Q: What does r²SCAN shifted to the HSE06 gap give for UB₁₂H₁₂ (#159)?
A: The refractive index at long wavelengths is 2.21, the electronic permittivity is 4.89, the refractive index at 589 nm is 1.84, the birefringence at long wavelengths is 0.009, the birefringence at 589 nm is 0.633 and the onset of direct absorption at 1 per μm is 1.57 eV.

Q: What does r²SCAN shifted to the HSE06 gap give for Ca2Mg3H10 (C2/m)?
A: The refractive index at long wavelengths is 1.99, the electronic permittivity is 3.94, the refractive index at 589 nm is 2.06, the birefringence at long wavelengths is 0.020, the birefringence at 589 nm is 0.024 and the Abbe number is 18.

Q: What does r²SCAN+U+rVV10 shifted to the HSE06 gap give for (NH₃OH)₂TiF₆·2H₂O (#14)?
A: The refractive index at long wavelengths is 1.51, the electronic permittivity is 2.29, the refractive index at 589 nm is 1.52, the birefringence at long wavelengths is 0.042, the birefringence at 589 nm is 0.042 and the Abbe number is 63.

Task: estimate the r²SCAN shifted to the HSE06 gap result for Sn₂Zn₂K₃Cs (#6).
Answer: refractive index at long wavelengths 3.11, electronic permittivity 9.66, refractive index at 589 nm 4.05, birefringence at long wavelengths 0.643, birefringence at 589 nm 1.528 and onset of direct absorption at 1 per μm 0.90 eV

Q: What does r²SCAN shifted to the HSE06 gap give for Na₄Sn₄C₆O₁₂F₆ (#2)?
A: The refractive index at long wavelengths is 1.78, the electronic permittivity is 3.15, the refractive index at 589 nm is 1.83, the birefringence at long wavelengths is 0.314, the birefringence at 589 nm is 0.363 and the Abbe number is 18.

Task: estimate the r²SCAN+rVV10 shifted to the HSE06 gap result for C₈H₂₀I₄N₂Pb (#14).
Answer: refractive index at long wavelengths 1.98, electronic permittivity 3.93, refractive index at 589 nm 2.11, birefringence at long wavelengths 0.073, birefringence at 589 nm 0.136 and onset of direct absorption at 1 per μm 2.71 eV

Task: estimate the r²SCAN+rVV10 shifted to the HSE06 gap result for AcTeF (P63/mmc).
Answer: refractive index at long wavelengths 2.45, electronic permittivity 6.01, refractive index at 589 nm 2.66, birefringence at long wavelengths 0.152, birefringence at 589 nm 0.133 and onset of direct absorption at 1 per μm 2.24 eV

Q: What does r²SCAN+U shifted to the HSE06 gap give for Ta₁₀CoBa₄O₃₀ (#44)?
A: The refractive index at long wavelengths is 2.12, the electronic permittivity is 4.49, the refractive index at 589 nm is 2.18, the birefringence at long wavelengths is 0.045, the birefringence at 589 nm is 0.053 and the Abbe number is 27.

Q: What does r²SCAN+U+rVV10 shifted to the HSE06 gap give for MoMnO₄ (#82)?
A: The refractive index at long wavelengths is 1.63, the electronic permittivity is 2.66, the refractive index at 589 nm is 1.67, the Abbe number is 20, the onset of direct absorption at 1 per μm is 4.46 eV and the calculated onset above band gap is 0.14 eV.
In experiments on MoMnO4 (C2/m), the refractive index is 2.11 (mean index, strongly birefringent).

Task: estimate the r²SCAN shifted to the HSE06 gap+SOC result for Rb2Na2BaBi2 (R-3m).
Answer: refractive index at long wavelengths 3.25, electronic permittivity 10.6, refractive index at 589 nm 2.78, birefringence at long wavelengths 0.119, birefringence at 589 nm 0.047 and onset of direct absorption at 1 per μm 0.52 eV

Q: What does r²SCAN shifted to the HSE06 gap give for LaSF (#62)?
A: The refractive index at long wavelengths is 2.09, the electronic permittivity is 4.35, the refractive index at 589 nm is 2.16, the birefringence at long wavelengths is 0.122, the birefringence at 589 nm is 0.139 and the Abbe number is 19.
In experiments on LaSF (P4/nmm), the refractive index is 2.06 (at 589 nm, middle principal value).

Task: estimate the r²SCAN shifted to the HSE06 gap result for CrY₃Se₆ (#58).
Answer: refractive index at long wavelengths 3.02, electronic permittivity 9.15, refractive index at 589 nm 3.46, birefringence at long wavelengths 0.082, birefringence at 589 nm 0.176 and onset of direct absorption at 1 per μm 1.47 eV

Task: estimate the r²SCAN+rVV10 shifted to the HSE06 gap result for BaAg₂Rb₂Cl₆ (#12).
Answer: refractive index at long wavelengths 1.67, electronic permittivity 2.81, refractive index at 589 nm 1.70, birefringence at long wavelengths 0.057, birefringence at 589 nm 0.061 and Abbe number 37

Task: estimate the r²SCAN+rVV10 shifted to the HSE06 gap result for Ag₂SrGeSe₄ (#23).
Answer: refractive index at long wavelengths 2.70, electronic permittivity 7.29, refractive index at 589 nm 3.00, birefringence at long wavelengths 0.248, birefringence at 589 nm 0.336 and onset of direct absorption at 1 per μm 1.96 eV

Q: What does r²SCAN+U shifted to the HSE06 gap give for ZnFe(O2)F5 (Imma)?
A: The refractive index at long wavelengths is 1.50, the electronic permittivity is 2.24, the refractive index at 589 nm is 1.51, the birefringence at long wavelengths is 0.044, the birefringence at 589 nm is 0.045 and the Abbe number is 43.

Task: estimate the r²SCAN shifted to the HSE06 gap result for Bi₂C₃O₉ (#199).
Answer: refractive index at long wavelengths 1.83, electronic permittivity 3.35, refractive index at 589 nm 1.87, Abbe number 29, onset of direct absorption at 1 per μm 5.26 eV and calculated onset above band gap 0.09 eV

Q: What does r²SCAN shifted to the HSE06 gap give for AlAs (#136)?
A: The refractive index at long wavelengths is 2.79, the electronic permittivity is 7.80, the refractive index at 589 nm is 3.05, the birefringence at long wavelengths is 0.051, the birefringence at 589 nm is 0.093 and the onset of direct absorption at 1 per μm is 2.93 eV.
Experiment gives AlAs (F-43m) an electronic permittivity of 8.16. Experiment gives AlAs (zincblende, F-43m) a refractive index of 3.178 (300 K).

Q: What does r²SCAN shifted to the HSE06 gap give for KSb₂PO₁₂S₂ (#2)?
A: The refractive index at long wavelengths is 1.75, the electronic permittivity is 3.07, the refractive index at 589 nm is 1.78, the birefringence at long wavelengths is 0.076, the birefringence at 589 nm is 0.084 and the Abbe number is 40.

Q: What does r²SCAN shifted to the HSE06 gap give for MgKCsH₄ (#63)?
A: The refractive index at long wavelengths is 1.76, the electronic permittivity is 3.09, the refractive index at 589 nm is 1.81, the birefringence at long wavelengths is 0.006, the birefringence at 589 nm is 0.007 and the Abbe number is 21.

Task: estimate the r²SCAN+rVV10 shifted to the HSE06 gap result for C₆H₉NO₇S (#2).
Answer: refractive index at long wavelengths 1.68, electronic permittivity 2.83, refractive index at 589 nm 1.72, birefringence at long wavelengths 0.297, birefringence at 589 nm 0.344 and Abbe number 22

Task: estimate the r²SCAN shifted to the HSE06 gap result for Rh₂TeO₆ (#136).
Answer: refractive index at long wavelengths 2.55, electronic permittivity 6.49, refractive index at 589 nm 2.70, birefringence at long wavelengths 0.221, birefringence at 589 nm 0.307 and onset of direct absorption at 1 per μm 1.81 eV

Q: What does r²SCAN shifted to the HSE06 gap+SOC give for Bi₂ZnSr₂ (#57)?
A: The refractive index at long wavelengths is 4.01, the electronic permittivity is 16.1, the refractive index at 589 nm is 3.98, the birefringence at long wavelengths is 1.004, the birefringence at 589 nm is 0.586 and the onset of direct absorption at 1 per μm is 0.28 eV.

Q: What does r²SCAN shifted to the HSE06 gap give for NaAgCdS2 (P3m1)?
A: The refractive index at long wavelengths is 2.39, the electronic permittivity is 5.72, the refractive index at 589 nm is 2.47, the birefringence at long wavelengths is 0.129, the birefringence at 589 nm is 0.031 and the onset of direct absorption at 1 per μm is 0.96 eV.

Task: estimate the r²SCAN shifted to the HSE06 gap result for Re₂PbO₈ (#157).
Answer: refractive index at long wavelengths 2.06, electronic permittivity 4.26, refractive index at 589 nm 2.12, birefringence at long wavelengths 0.036, birefringence at 589 nm 0.042 and Abbe number 26